Computed values

1. TiO (Fm-3m): hybrid DFT (HSE06) (remark: doubtful: it includes the strain energy of another functional's geometry) energy relative to the P-62m phase 394.0 meV/atom
2. Hf2GaAl3 (No. 166): BEEF-vdW C44 94.71 GPa, Hill-averaged Poisson ratio 0.197, polycrystalline P-wave velocity 5.462 km/s, aggregate shear-wave velocity V_S 3.357 km/s, θ_D^el 427.6 K
3. NbAu (P4/mmm), +1% biaxial strain in the (001) plane: HISS calculated band gap 0.00 eV
4. Sr2ZnH6 (No. 164): mBEEF hole effective mass (harmonic mean over directions) 0.455 m0
5. Bi7O5F11 (No. 5): DFT-PBEsol lattice parameter along the a axis 13.41 Å, b-axis length 5.546 Å, lattice parameter c 9.154 Å, density 8.589 g/cm3, ⟨d_NN⟩ 2.266 Å, interaxial angle β in the conventional cell 95.75 degrees; vs lab value: a = 13.524, b = 5.529, c = 9.189 Å (293 K, powder X-ray diffraction, on the paper's own axes)
6. CaTiN2O8 (P-3): DFT-PBEsol (remark: doubtful: two programs disagree under PBEsol) m_e* 4.25 m0
7. ZrTi2Se6 (No. 12), -1% (001) biaxial strain: r2SCAN+D3(BJ) distance from selenium to the furthest atom in its first coordination sphere 2.675 Å, lattice strain perpendicular to the (001) planes 1.151 %
8. Cs2KRuC6N6 (No. 225): SevenNet-0 (machine-learned potential) wavenumber of the lowest-lying optical phonon at the Brillouin zone centre (negative if imaginary) -72.52 cm-1
9. SnO (No. 29), uniaxial strain ε = +3% along [100]: r2SCAN+rVV10 hole effective mass (harmonic mean over directions) 0.841 m0, median photon energy hν for optical transitions 4.538 eV, total energy per atom referenced to zero strain 2.273 meV/atom, σ (uniaxial, tension positive) 1.495 GPa
10. β-InSe (No. 194), uniaxial strain ε = +1% along [0001]: r2SCAN+D3(BJ) (remark: without LO-TO splitting) maximum zone-center phonon frequency (no LO-TO splitting) 228 cm-1; vs lab value: unstrained InSe (P63/mmc): highest zone-centre phonon = 227 cm⁻¹ (micro-Raman at room temperature)
11. LiAgAl2Se4 (No. 121): HSE03 V/N 23.8 Å³/atom
12. MnFeGe2 (P4/mmm): OFR2 (remark: doubtful) formation energy 0.10 eV/atom
13. Ag4In4Se5S3 (No. 1): DFT (r2SCAN) V/N 26.7 Å³/atom
14. PbBiTe3 (No. 11), at the lattice parameters of GeBiTe3: rev-vdW-DF2 density of states within about 0.2 eV of the Fermi energy 0.505 states/eV per atom
15. Ga2GeO5 (No. 63): DFT (r2SCAN) calculated band gap 3.36 eV
16. TiPt7 (No. 139), +0.5% (001) biaxial strain: GFN1-xTB (tight binding) total energy per atom referenced to zero strain 0.115 meV/atom, mean in-plane stress σ_∥ (positive = tensile) 0.667 GPa
17. Hf2CrZn (No. 123), at the lattice parameters of Ti2CrZn: DFT-PBEsol C13 206.7 GPa, C33 283.2 GPa, C44 74.42 GPa, Hill-averaged Poisson ratio 0.367, polycrystalline P-wave velocity 4.989 km/s, aggregate shear-wave velocity V_S 2.289 km/s
18. Mn2Co21B6 (No. 225), pressurized to 6 GPa: PET-OMat-S (machine-learned potential) V/N 9.4 Å³/atom
19. C18H10Cl2O2S2 (No. 2): HSE06+D3 (remark: doubtful) m_e* 5.40 m0
20. C14H12N2O4 (No. 2), +0.8% (001) biaxial strain: r2SCAN+rVV10 hole effective mass (harmonic mean over directions) 3.589 m0, total energy per atom referenced to zero strain 0.038 meV/atom, mean in-plane stress σ_∥ (positive = tensile) 0.098 GPa
21. Zn6S3Se2Te (No. 160), +1.5% [0001]/[1-100] shear strain: DFT-PBEsol total energy per atom referenced to zero strain 0.383 meV/atom, τ_shear 0.376 GPa
22. ThCu2As2 (No. 164): hybrid DFT (HSE06) calculated band gap 0.33 eV
23. hematophanite-type Pb4Fe3O8Br, pressurized to 3 GPa: PBEsol+DMFT largest long-lived d-shell local moment in the paramagnetic state 4.672 μB, largest instantaneous d-shell magnetic moment 4.702 μB
24. Sc8TiP6 (No. 148), pressurized to 1.5 GPa: DFT (r2SCAN) density of states within about 0.4 eV of the Fermi energy 0.457 states/eV per atom, G_VRH 48.04 GPa, VRH Young's modulus 119.9 GPa, C11 154.2 GPa, C12 59.16 GPa, C13 53.40 GPa
25. Zr2RuGe2 (No. 127), uniaxial strain ε = -0.5% along [110]: HSEsol calculated band gap 0.00 eV
26. CsBrF2 (R-3m): SevenNet-l3i5 (machine-learned potential) (remark: doubtful: it relaxed to a cell whose proportions differ from the given one's by over 8%) wavenumber of the lowest-lying optical phonon at the Brillouin zone centre (negative if imaginary) 35.40 cm-1
27. Ca2MnSe3 (No. 63), alternating spin-up and spin-down (001) planes: hybrid DFT (HSE06) calculated band gap 2.69 eV
28. Nb6AlIn (No. 200): hybrid DFT (HSE06) V/N 17.7 Å³/atom
29. La4GeAsSe2 (No. 65): SevenNet-0 (machine-learned potential) energy relative to the ordered P2/m structure 8.919 meV/atom
30. Ga6AlPSb6 (No. 44): PET-OMAD-S (machine-learned potential) (remark: without LO-TO splitting) maximum zone-center phonon frequency (no LO-TO splitting) 353 cm-1
31. BaSrCa4P4 (No. 12): hybrid DFT (HSE06) V/N 29.8 Å³/atom
32. B8N2AsP3Sb2 (C2): SevenNet-0 (machine-learned potential) G_VRH 68.75 GPa, VRH Young's modulus 171.3 GPa, Hill-averaged Poisson ratio 0.246, polycrystalline P-wave velocity 6.705 km/s, aggregate shear-wave velocity V_S 3.894 km/s, θ_D^el 561.3 K